CuF6Na [R-3m, no. 166], external pressure of 1.5 GPa
functional: GGA-PBEsol
lowest optical-branch frequency at the BZ center (negative for an imaginary mode): -64.98 cm-1

Cd3SnTe4 [I-42m, no. 121]
functional: r²SCAN
remark: doubtful
electron effective mass: 0.27 m_e

AlLaSSe [Pm, no. 6], +0.8% biaxial strain parallel to (001)
functional: HSE06
theoretical E_gap: 0.78 eV

BeCd3STe3 [R3m, no. 160]
functional: r²SCAN
V/N: 29.4 Å^3/atom

RbGeSbBr6 [P312], +2% uniaxial strain along [0001]
functional: GGA-PBEsol
remark: without LO-TO splitting
maximum zone-center phonon frequency (no LO-TO splitting): 192 cm-1

CuNiSb2 [P-3m1, no. 164]
functional: HISS
theoretical E_gap: 0.00 eV

GaInNb4 [C2/m, no. 12]
functional: HSE06
density of states within about 0.2 eV of the Fermi energy: 0.553 states/eV per atom

MgO6Ta2 [P4_2/mnm, no. 136]
functional: TASK
theoretical E_gap: 3.99 eV
measured: optical gap = 4.28 eV (at an unstated temperature, from the absorption edge in transmission, on a single crystal)